1. Al5Co6Si (space group Cmmm): SevenNet-l3i5 (machine-learned potential) formation energy per atom -0.6 eV atom⁻¹
2. LaSb2 (space group P4/nmm): PBEsol formation energy per atom -0.8 eV atom⁻¹; vs experimental value: LaSb2 (Cmce): formation enthalpy -276 kJ/mol (300 K, direct-reaction isoperibol calorimetry)
3. Cs2KHfOF5 (space group I4mm): HSE06 formation energy per atom -3.3 eV atom⁻¹
4. FeCoAs (space group P4/nmm): LDA (remark: doubtful: it includes the strain energy of another functional's geometry) formation energy per atom -0.1 eV atom⁻¹
5. Ge2Si (space group P-62m): PBEsol formation energy per atom 0.3 eV atom⁻¹
6. SiAsS3 (space group C2/m): LDA formation energy per atom -0.5 eV atom⁻¹
7. W2GeSi3 (space group Cm): PET-OMAD-S (machine-learned potential) formation energy per atom -0.3 eV atom⁻¹
8. wurtz-stannite HgAg2GeS4: WC (remark: doubtful: it includes the strain energy of another functional's geometry) formation energy per atom -0.3 eV atom⁻¹
9. Ni2Mn (space group Immm): AM05 (remark: not the ground state) formation energy per atom 0.0 eV atom⁻¹
10. C16H16N2S4 (space group P-1): r²SCAN+D3(BJ) formation energy per atom 0.0 eV atom⁻¹
11. W2ZrHfSi2 (space group Amm2): HSE06 formation energy per atom -0.1 eV atom⁻¹
12. MoNi2Si2 (space group I4/mmm): r2SCAN formation energy per atom -0.4 eV atom⁻¹
13. AuAlSe2 (space group R3m): SevenNet-0 (machine-learned potential) formation energy per atom -0.4 eV atom⁻¹
14. MoHfS2Te2 (space group P-6m2): PET-OMat-S (machine-learned potential) (remark: doubtful: it includes the strain energy of another functional's geometry) formation energy per atom -0.8 eV atom⁻¹
15. AlGaBa2 (space group R3m): r2SCAN formation energy per atom -0.4 eV atom⁻¹
16. Cu5Ru6Co (space group Immm): r2SCAN formation energy per atom 0.4 eV atom⁻¹
17. VPd4Au3 (space group Fmmm): r2SCAN formation energy per atom -0.2 eV atom⁻¹
18. SrMn2Te3 (space group P-3m1): r2SCAN (remark: not the ground state) formation energy per atom -1.0 eV atom⁻¹
19. CaWSe4 (space group P2/c): r2SCAN formation energy per atom -0.8 eV atom⁻¹
20. HgPb6STe6 (space group R3m): PET-OMAD-S (machine-learned potential) formation energy per atom -0.3 eV atom⁻¹
21. ZrMo3Se2Te6 (space group P3m1): N12 (remark: doubtful: it includes the strain energy of another functional's geometry) formation energy per atom -0.5 eV atom⁻¹
22. MoAl (space group C2/m): RPA@r²SCAN formation energy per atom -0.1 eV atom⁻¹
23. Bi2S2Te (space group I4/mmm): rMS-RPBEl (remark: doubtful: it includes the strain energy of another functional's geometry) formation energy per atom 0.0 eV atom⁻¹
24. Cd2HgMgTe4 (space group R3m): PBEsol formation energy per atom -0.4 eV atom⁻¹
25. ZnSn5Se3Te3 (space group P3m1): r2SCAN formation energy per atom -0.2 eV atom⁻¹
26. Pb4SSe2Te (space group P-4m2): LDA (remark: doubtful: it includes the strain energy of another functional's geometry) formation energy per atom -0.2 eV atom⁻¹
27. V2W2STe7 (space group P3m1): MACE-MPA-0 (machine-learned potential) (remark: doubtful: it includes the strain energy of another functional's geometry) formation energy per atom -0.3 eV atom⁻¹
28. Sn4Al2Sr3 (space group C2/m): HSE06 formation energy per atom -0.5 eV atom⁻¹
29. ScSb2 (space group P4/nmm): HSE06 (remark: doubtful: it includes the strain energy of another functional's geometry) formation energy per atom -0.6 eV atom⁻¹
30. Sc4RhNi2Zn (space group R-3m): WC (remark: doubtful: it includes the strain energy of another functional's geometry) formation energy per atom -0.6 eV atom⁻¹
31. Ir2Nb3Ti3 (space group Pmm2): r2SCAN formation energy per atom -0.6 eV atom⁻¹
32. Sc2Y2Ge2N (space group I4/mmm): PET-OMAD-S (machine-learned potential) formation energy per atom -1.3 eV atom⁻¹